Computed values

As measured, KMgF3 (Pm-3m) has a refractive index of 1.392 (at 589 nm).
Q: What does BLYP give for cubic perovskite potassium magnesium fluoride (remark: of the electrons alone, at long wavelengths)?
A: The optical index n is 1.43 and the birefringence is 0.000.

Q: What does hybrid DFT (HSE06) give for BiCu3O2(SeO3)2Cl in Pmmn (on the r2SCAN+rVV10 structure) (remark: on the structure from r²SCAN+rVV10, of the electrons alone, at long wavelengths)?
A: The optical index n is 1.99 and the birefringence is 0.0897.

Experimentally, ZnGa2O4 (Fd-3m) has a refractive index of 1.936 (spinel, single crystal, at 800 nm, ellipsometry).
Task: estimate the BLYP result for spinel zinc gallate in Fd-3m, no. 227 (remark: of the electrons alone, at long wavelengths).
Answer: optical index n 2.07 and birefringence 0.000

When PbF2 (Fm-3m) is measured, the refractive index is 1.767 (CaF2 type, at 589 nm).
Task: estimate the HSEsol result for β-lead fluoride (remark: of the electrons alone, at long wavelengths).
Answer: optical index n 1.76 and birefringence 0.000

Experiment gives GaP (F-43m) a refractive index of 3.0379 (at 2000 nm, minimum deviation in a prism).
Q: What does revPBE+D3 give for gallium phosphide (remark: of the electrons alone, at long wavelengths)?
A: The optical index n is 3.17 and the birefringence is 0.000.

Experimentally, YAlO3 (Pnma) has a refractive index of 1.95 (single crystal, at 370 nm, Ce-activated) and a size of the birefringence of 0.017 (single crystal, at 589 nm).
Task: estimate the PBE0 result for YAP (yttrium orthoaluminate) (remark: of the electrons alone, at long wavelengths).
Answer: optical index n 1.92 and birefringence 0.0255

Q: What does HSE06+D3 give for BaNd2ZnO5 in I4/mcm (remark: of the electrons alone, at long wavelengths)?
A: The optical index n is 2.05 and the birefringence is 0.0185.

In experiments on PbSO4 (Pnma), the refractive index is 1.88 (anglesite, at 589 nm, birefringent) and the size of the birefringence is 0.017 (anglesite, single crystal, at 589 nm).
Q: What does DFT (r2SCAN) give for anglesite (lead sulfate) (based on the r²SCAN-rVV10 crystal structure) (remark: of the electrons alone, at long wavelengths)?
A: The optical index n is 1.89 and the birefringence is 0.0176.

In experiments on LiGaO2 (Pna21), the refractive index is 1.7399 (at 1064 nm, middle principal value).
Q: What does revPBE+D3 give for LiGaO2 in Pna21 (remark: of the electrons alone, at long wavelengths)?
A: The optical index n is 1.82 and the birefringence is 0.0370.

Experimentally, CeO2 (Fm-3m) has a refractive index of 2.2 (fluorite, infrared).
Task: estimate the DFT (LDA) result for ceria (CeO2) (remark: of the electrons alone, at long wavelengths).
Answer: optical index n 2.78 and birefringence 0.000

Measurements on Se (P3221) find a refractive index of 2.78 (trigonal, at 10000 nm, in the basal plane, constant over 9-23 um) and a size of the birefringence of 1.04 (trigonal).
Q: What does DFT-PBE give for trigonal Se in P3221 (remark: of the electrons alone, at long wavelengths)?
A: The optical index n is 3.08 and the birefringence is 0.813.

Task: estimate the r2SCAN0 result for double perovskite barium magnesium tungstate in Fm-3m, no. 225 (remark: of the electrons alone, at long wavelengths).
Answer: optical index n 1.96 and birefringence 0.000

Task: estimate the DFT (r2SCAN) result for weissbergite (TlSbS2) in P-1 (on the r2SCAN+D4 structure) (remark: of the electrons alone, at long wavelengths).
Answer: optical index n 2.92 and birefringence 0.582

Task: estimate the r2SCAN+D3 result for langasite-type CTGS (remark: of the electrons alone, at long wavelengths).
Answer: optical index n 1.81 and birefringence 0.0700

Task: estimate the hybrid DFT (HSE06) result for Ni3(BO3)2 in Pnnm (remark: of the electrons alone, at long wavelengths).
Answer: optical index n 1.90 and birefringence 0.0535

Experiment gives ZnS (F-43m) a refractive index of 2.36 (zincblende, single crystal, n0). Experiment gives ZnS (wurtzite, P63mc) a size of the birefringence of 0.004 (single crystal, at 1400 nm).
Q: What does r2SCAN with independent particles and HSE06's gap, at 589 nm give for zincblende zinc sulfide (with r2SCAN cell and atomic positions)?
A: The optical index n is 2.37 and the birefringence is 0.000.